Simulation summary

KBeP (space group Pnma) by r²SCAN => electron effective mass along b 0.65 m₀, electron effective mass me* along the a direction 1.8 m₀, electron effective mass along the c axis 15 m₀
Cs2Ag2PbBr6 (space group C2/m) by r2SCAN+rVV10 => theoretical direct band gap 2.53 eV, theoretical Eg (with SOC) 2.17 eV
Ca2IBr3 (space group P-3m1) by r2SCAN+rVV10 => formation energy per atom -2.18 eV per atom
plutonium oxybromide (space group P4/nmm) by r2SCAN+U => formation energy per atom -2.99 eV per atom [measured: formation enthalpy = -870.1 kJ/mol (298.15 K, NEA critical review)]
Y2SnTe (space group I41/amd) by r2SCAN+rVV10 => N(EF) 0.15 per eV per atom
LaScMg6 (space group P4/mmm) by r²SCAN => shortest Mg–Mg distance 3.09 angstrom, nearest-neighbour bond length d(Sc–Mg) 3.09 angstrom, nearest-neighbour bond length d(La–Mg) 3.25 angstrom
lanthanum copper oxysulfide (space group P4/nmm) by r2SCAN + SOC => bandgap (r2SCAN, SOC included) 1.93 eV [measured: band gap = 3.1 eV]
KSr2NpCl8 (space group Pmmm) by r2SCAN+rVV10 shifted to the HSE06 gap => absorption threshold for vertical transitions at α = 1 μm⁻¹ 4.99 eV, theoretical onset–gap separation (E_onset − E_gap) 1.19 eV, absorption threshold for vertical transitions at α = 10 μm⁻¹ 5.36 eV, α at 589 nm (direct transitions only) 0.00 per μm, η_max of an ideal 0.5 μm thick solar cell (direct transitions only) 0.0 %
Er5Ni2Te2 (space group Cmcm) by r²SCAN (remark: metallic, and in good metals electrons carry most of the heat) => ratio of bulk to shear moduli (K/G) 2.03, longitudinal sound velocity vL 3.40 km s⁻¹, speed of sound (transverse waves) 1.85 km s⁻¹, average speed of sound 2.07 km s⁻¹, Debye temp. 213 K, minimum lattice thermal conductivity κ_min 0.47 W/(m·K)
PbMoO3(SeO3) (space group P-1) by r²SCAN => mean atoms-in-molecules (AIM) basin volume for Pb 20.9 Å^3, mean atoms-in-molecules (AIM) basin volume for Mo 9.1 Å^3, mean atoms-in-molecules (AIM) basin volume for Se 15.2 Å^3, mean atoms-in-molecules (AIM) basin volume for O 14.5 Å^3
CaMn3O6 (space group P21/c) by r2SCAN+U => formation energy per atom -2.30 eV per atom
Ba2Cu2PaS5 (space group C2/m) by r²SCAN => hull distance 0.0 meV atom⁻¹, cohesive energy 5.03 eV per atom, ρ 5.64 g cm⁻³, ΔEf with SOC -1.726 eV per atom
Sr2SnS4 (space group P21/c) by r2SCAN+rVV10 => hull distance 46 meV atom⁻¹, cohesive energy 4.43 eV per atom, ρ 3.85 g cm⁻³, ΔEf with SOC -1.620 eV per atom [measured: Sr2SnS4 (orthorhombic): density = 3.76 g/cm³ (calculated from X-ray cell)]
Ag3SbBr2F6 (space group C2/m) by r²SCAN => formation energy per atom -1.63 eV per atom
Y3Mg3N (space group Fd-3m) by r²SCAN => unscreened Drude plasma energy 1.68 eV, position of the lowest plasmon resonance 11.63 eV, plasmonic quality factor −ε1/ε2 at 633 nm 0.44, solar absorptance of an opaque sample 44 %, T_lum (film thickness 10 nm) 39 %, average interband contribution to Im(ε) in the 800–2500 nm range 39
YAuO (space group P4/nmm) by r²SCAN (remark: metallic, and in good metals electrons carry most of the heat) => ratio of bulk to shear moduli (K/G) 3.00, longitudinal sound velocity vL 3.88 km s⁻¹, speed of sound (transverse waves) 1.86 km s⁻¹, average speed of sound 2.10 km s⁻¹, Debye temp. 239 K, minimum lattice thermal conductivity κ_min 0.62 W/(m·K)
A-site-ordered spinel CuInCr4S8 by r²SCAN => magnetic ordering temperature in the mean-field approximation 120 K, TCW 48 K, total magnon bandwidth W_mag 30 meV, maximum magnon velocity v_max 4.7 km s⁻¹
Rb3LaCe2Te6 (space group C2/m) by r2SCAN+rVV10 => magnetic moment 0.00 Bohr magnetons per atom
BaRuSn3 (space group I4mm) by r²SCAN => width of the hyperbolic frequency range 0.00 eV, average interband contribution to Im(ε) in the 800–2500 nm range 35
FeAu4 (space group I4/mmm) by r²SCAN => mean atoms-in-molecules (AIM) basin volume for Fe 10.9 Å^3, mean atoms-in-molecules (AIM) basin volume for Au 18.0 Å^3
HfPtSi (space group Pnma) by r²SCAN => theoretical Eg (with SOC) 0.00 eV
Y2Pd3Al (space group P63/mmc) by r²SCAN => compression modulus 116 GPa
Ba3Al2As4 (space group Pnma) by r2SCAN+rVV10 => electron effective mass me* along the a direction 0.48 m₀, electron effective mass along b 2.9 m₀, electron effective mass along the c axis 4.7 m₀
SrGa2Si2 (space group P-3m1) by r²SCAN => nearest-neighbour bond length d(Ga–Si) 2.49 angstrom, nearest-neighbour bond length d(Sr–Si) 3.19 angstrom